formula	symmetry	case	theory	remark	result	experiment
B8 MgTe(101̄0)	-	14.7 Å film	HSEsol	-	calculated band gap 1.90 eV	bulk MgTe (zincblende, F-43m): band gap 3.4 eV (direct, low temperature)
AgHF₂	R3̄m	neutral fluorine interstitial, 52-atom cell	r2SCAN	-	net spin moment of the cell 1 μB; largest spin moment on one atom 0.098 μB	-
PbSn₃O₄	Pmm2	2D slab, 1 layer	PBE+D3(BJ)	doubtful	ionization energy 5.26 eV	-
TiAl2	P21/m	-	AM05	-	calculated band gap 0.00 eV	-
wurtzite ZnSe	P63mc	(10-10) surface, 6.9 Å film	LDA	-	calculated band gap 1.76 eV	bulk ZnSe (wurtzite, P63mc): band gap 2.83 eV
HfTiO4	I-4m2	(100) surface, 7.8 Å film	LDA	doubtful: it includes the strain energy of another functional's geometry	surface energy 0.93 J/m2	-
alpha-SnS	Pnma	-	rev-vdW-DF2	-	lattice constant a 11.31 Å; lattice constant b 4.024 Å; lattice constant c 4.317 Å; density 5.096 g/cm³; mean distance to the nearest neighbour 2.651 Å; mean spacing of the layers 5.657 Å	a = 3.98, b = 4.33, c = 11.18 Å (orthorhombic layered, on the paper's own axes), density 5.197 g/cm³ (herzenbergite, GeS type, 298 K, X-ray diffraction)
ferroelectric LiNbO3	R3c	-	PBE0@PBE	-	calculated band gap 6.15 eV	band gap 4.09 eV (UV absorption edge)
wurtzite ZnTe	P63mc	(10-10) surface, 11.1 Å film	MACE-MPA-0+D3(BJ) (machine-learned potential)	-	surface energy 0.37 J/m2	ZnTe (F-43m): surface energy 0.56 J/m² ((110) face, fracture energy, fracture experiments)
Ni3Sn-type Ti₃In(0001)	-	9.5 Å film	PET-OMAD-S (machine-learned potential)	-	surface energy 1.69 J/m2	-
Ge₃Si₃N₈	P6̄	neutral missing germanium atom, 28-atom cell	r2SCAN	-	net spin moment of the cell 4 μB	-
BaSrSnTiO₆	Pmm2	-	rigid-ion Morse (force field)	doubtful	volume 13.1 Å³/atom	-
scheelite-type CaMoO₄(001)	I4₁/a	5.7 Å film	PBEsol	-	electron affinity 3.73 eV	-
GaAlSb2	P3m1	neutral Al vacancy (site 3 of 3), 36-atom cell	PBEsol	-	largest spin moment on one atom 0.086 μB	-
InLiO(110)	P4/mmm	4.1 Å film	PBE	-	density of states within about 0.2 eV of the Fermi level 0.223 states/eV per atom	-
GaAl5P3As3	P3m1	neutral P-on-As antisite (site 2 of 3), 48-atom cell	HSE06	-	calculated widest gap near the Fermi level 1.954 eV; calculated gap between filled and empty levels 1.954 eV	-
L11 PtCu(112̄0)	R3̄m	8.2 Å film	PBEsol	-	work function 4.99 eV	-
ScAl₂P₃	P6̄m2	-	PET-OMAD-S (machine-learned potential)	-	volume 16.7 Å³/atom	-
beta-Si3N4	P63/m	(0001) surface, 4.4 Å film	HSE06@PBE	-	electron affinity 4.15 eV	Si3N4 (amorphous): electron affinity 2.1 eV
WMoS₃Se	-	scandium substituting for molybdenum in a sheet, 25% Sc	SCAN	doubtful	electron affinity 5.79 eV	-
Nb₂WMo	P2/m	scandium substituting for niobium, 25% Sc	PBE	-	lattice constant a 2.836 Å; lattice constant b 4.547 Å; lattice constant c 5.382 Å; mean distance from the doped site to its 8 nearest neighbours 2.836 Å; change in volume per atom 1.679 %	-
Ga2SeS	R3m	-	MACE-MPA-0+D3(BJ) (machine-learned potential)	-	volume 23.7 Å³/atom	-
Hf₃Zr₅N₈	P6̄m2	-	LDA	-	lattice constant a 3.129 Å; lattice constant c 21.57 Å	-
CuAl	-	slab cut parallel to the (110) plane, about 10 Å thick, with Bi for the outermost Al	PBE	-	density of states within about 0.2 eV of the Fermi level 0.448 states/eV per atom	-
Ga2BSbAs2	P3m1	(11-20) surface, 5.8 Å film	r2SCAN+D3(BJ)-ATM	-	calculated smallest direct gap 0.424 eV	-
GeTe	-	(100) film, about 12 Å thick, with Cd for the outermost Ge	LDA	-	work function 4.99 eV	-
rutile MgF2	P42/mnm	O substituting for F, 1 in 16	r2SCAN	-	calculated widest gap near the Fermi level 4.531 eV; calculated gap between filled and empty levels 2.602 eV	undoped MgF2 (P42/mnm): band gap 12.4 eV (reflectance)
AlBN₂	-	2D slab	LAK	doubtful: it includes the strain energy of another functional's geometry	energy of mixing from BN and AlN as such sheets 302.8 meV/atom	-
Sn3Si3Ge10	Imm2	neutral Si-on-Sn antisite (next to 2 Ge and 2 Si), 32-atom cell, from the pure elements	PBE	-	defect formation energy 0.12 eV	-
Sn5S7Se3	Cm	-	PET-OMAD-S+D3(BJ) (machine-learned potential)	-	bulk modulus 43 GPa	-
ZnSiS3	Cc	(010) surface, 16.7 Å film	PBE	-	electron affinity 4.24 eV	-
4H-Ge(0001)	-	20.0 Å film, hydrogen-capped	PW91	-	calculated band gap 0.00 eV	-